1. Rb5Li6B11O22 [C2]: PBE+D3 unit cell dimension a 11.672 Å, b 7.122 Å, length of lattice vector c 13.774 Å, lattice angle β 107.05 °
2. Co2Al5 [P63/mmc]: DFT-r2SCAN longitudinal sound velocity 7.72 km s⁻¹, S-wave velocity V_S 4.62 km s⁻¹, Debye characteristic temperature 638 K; vs experiment: Debye temperature = 601 K (single crystal, calorimetric, relaxation calorimetry)
3. marcasite-type OsP₂ [Pnnm, #58], at the r2SCAN geometry: HISS calculated direct band gap 2.12 eV
4. Cr₂₃C₆ [Fm3̄m, #225]: OFR2 V/N 9.9 Å3/atom; vs experiment: volume = 10.41 Å³/atom (diffraction)